SrGaSi (Pmma, no. 51), (1+1) SL by GGA-PBEsol => calculated band gap 0.00 eV
Ni₃SeS (R3, no. 146), (1+1) SL by PET-OMat-S (machine-learned potential) => volume 14.2 Å³/atom
MnCoNi (I4mm, no. 107) by MEAM (force field) => elastic tensor component C44 85.93 GPa, highest zone-center phonon frequency of the computed cell 258.6 cm^-1, Poisson's ratio (Voigt–Reuss–Hill average) 0.327, polycrystalline longitudinal sound velocity 5.685 km s⁻¹, v_t (polycrystal) 2.882 km s⁻¹, Debye temperature derived from elastic moduli 427.7 K
wurtzite indium monophosphide (P6₃mc, no. 186) by GGA-PBEsol => directional harmonic mean hole mass ⟨1/m_h*⟩⁻¹ 0.095 m_e; vs expt.: InP (P63mc): hole mass 0.81 m_e (nanostructure, along c, magneto-photoluminescence up to 29 T)
PtNiSi (F-43m) by MACE-MPA-0 (machine-learned potential) => heat of formation -0.61 eV per atom
Mo₂TeSSe₂ (R3m, no. 160), (2+2) SL by DFT-LDA => volume 20.1 Å³/atom
ZrMoN₂ (P-6m2, no. 187) by GGA-PBE => density of states within about 0.4 eV of the Fermi energy 0.434 states/eV per atom
C (carbon), two-dimensional (2D) nanosheet, bilayer, parallel stacking, C above a hollow site by rev-vdW-DF2 => a-axis lattice constant 2.465 angstrom, average nearest-neighbor distance 1.423 angstrom, separation of the outermost nuclei along the surface normal 3.354 angstrom, spacing d between monolayer centers in the bilayer 3.353 angstrom
HfSnO₄ (P2₁/c, no. 14) by GGA-PBE => heat of formation -2.51 eV per atom
NaAgSe (P4/mmm), 2 + 2 superlattice by SevenNet-l3i5 (machine-learned potential) => heat of formation -0.56 eV per atom
HfZrS₂SeTe (Cm, no. 8), (1+1) SL by r²SCAN+D3(BJ) => ρ_calc 5.869 g/cm3, average nearest-neighbor distance 2.624 angstrom, a-axis lattice constant 26.10 angstrom, lattice constant b 3.717 angstrom, unit-cell parameter c 6.482 angstrom, interaxial angle β in the conventional cell 103.4 deg
CdHgTe₂ (P2, no. 3), (2+2) SL by PET-OMAD-S (machine-learned potential) => volume 30.1 Å³/atom
Ta₂SiGe (Pmm2, no. 25) by GGA-PBE => volume 16.6 Å³/atom
FeNiGe (P63/mmc) by PET-OMat-S (machine-learned potential) => heat of formation -0.15 eV per atom
Fe₂CuPtNi₄ (P2/m, no. 10), (1+1) SL by SevenNet-0 (machine-learned potential) => heat of formation 0.01 eV per atom
Ba3SrBiSb (Pmmm), 2 + 2 superlattice by GGA-PBE => ρ_calc 5.232 g/cm3, average nearest-neighbor distance 3.586 angstrom, a-axis lattice constant 5.264 angstrom, lattice constant b 5.316 angstrom, unit-cell parameter c 18.83 angstrom, average distance d_avg from Bi to the 9 nearest atoms 3.731 angstrom
GaSe (gallium monoselenide), two-dimensional (2D) nanosheet, bilayer, one layer rotated by 180°, Se at the hollow site by HSE06@PBE => ionization energy 5.83 eV
Ru₄Ir₂CoNi (P4/mmm, no. 123), (1+1) SL by GGA-PBE => heat of formation 0.08 eV per atom
ScCdInC₂ (P-4m2, no. 115) by MACE-MPA-0 (machine-learned potential) => heat of formation 0.77 eV per atom
TaSnS4 (P2/m) by PBE+D3(BJ) => average distance d_avg from S to the 3 nearest atoms 2.542 angstrom
TiSe₂ (titanium(IV) selenide), two-dimensional (2D) nanosheet, parallel bilayer, Se-on-Ti stacking by DFT-LDA (remark: doubtful) => work function φ 5.61 eV
SnS₂ (stannic sulfide), two-dimensional (2D) nanosheet, 2L, θ = 180°, S atop S by LDA (VWN) => calculated band gap 1.27 eV
ZrSSe, two-dimensional (2D) nanosheet, 2L, θ = 180°, S atop S by PET-OMAD-S+D3(BJ) (machine-learned potential) => interlayer binding energy of the bilayer 0.641 J m⁻²
Ni₂MnFe (P-6m2, no. 187), (4+4) SL by GGA-PBEsol => density of states within about 0.4 eV of the Fermi energy 1.321 states/eV per atom, degree of spin polarisation around E_F -10.53 %, maximum atom-resolved spin moment 2.305 μ_B